First-principles data

According to GGA-PBEsol, orthorhombic In₅Ge (Cmmm) (lattice parameters set to In₅Sn values) has a density of states N(E) averaged over approximately E_F ± 0.2 eV of 0.487 states/eV per atom. According to r²SCAN, tetragonal Ta₂W₂Ag (I4/mmm) (lattice parameters set to Ta₂W₂Ru values) has a density of states N(E) averaged over approximately E_F ± 0.2 eV of 0.724 states/eV per atom, a directionally averaged bare plasma frequency of 4.121 eV, a Drude plasma frequency for light polarized in the basal plane of 4.519 eV, a ħω_p,c of 3.180 eV, a ρ × λ (directional average) of 11.50 10⁻¹⁶ Ω m² and a basal-plane ρλ of 9.781 10⁻¹⁶ Ω m². According to AM05+SOC, cubic Fe₃PdC (Pm3̄m) has a net spin moment of 1.53 Bohr magnetons per atom. At the GGA-PBEsol level, rhombohedral FeB₂ (R3̄m) shows a volume per atom of 7.4 Å³ per atom. As measured, FeB2 (P6/mmm) has a volume of 8.12 Å³/atom (diffraction). According to GGA-PBEsol, hexagonal TiNiSb (P6₃mc) has an elastic stiffness c33 of 125.6 GPa, an elastic stiffness c44 of 61.24 GPa, a directionally averaged bare plasma frequency of 2.264 eV, a Drude plasma frequency for light polarized in the basal plane of 1.305 eV, a ħω_p,c of 3.461 eV and a ρ × λ (directional average) of 23.25 10⁻¹⁶ Ω m². According to GGA-PBEsol, InAlSe2 (Pnma) has a lowest ω_opt(Γ) (< 0 if imaginary) of 25.97 cm^-1. At the r²SCAN level, V2Cu2C (R-3m) shows a volume per atom of 11.5 Å³ per atom. According to GGA-PBEsol, monoclinic In₅GaP₂Sb₄ (Cm) has a Hill-averaged shear modulus G_H of 24.35 GPa, a polycrystalline Young's modulus (Hill) of 62.78 GPa, a largest normal-mode wavenumber at the simulation cell's Brillouin-zone center of 311.7 cm^-1, a Poisson's ratio (Hill) of 0.289, a H_V (empirical estimate) of 3.676 GPa and a polycrystalline longitudinal elastic wave velocity v_l of 3.880 km/s. At the GLLB-SC level, trigonal MgZn₂Se₃ (P3m1) shows an electron effective mass of 0.15 m_0. At the r2SCAN+rVV10 level, hexagonal CaNi₃Al₂ (P6/mmm) shows a density of states N(E) averaged over approximately E_F ± 0.4 eV of 0.429 states/eV per atom. At the evGW0@r2SCAN level, ScAlN2 (P-4m2) shows a calculated E_g of 3.52 eV. According to vdW-DF3-opt1, tetragonal VPd (P4/mmm) has a formation energy of -0.21 eV per atom.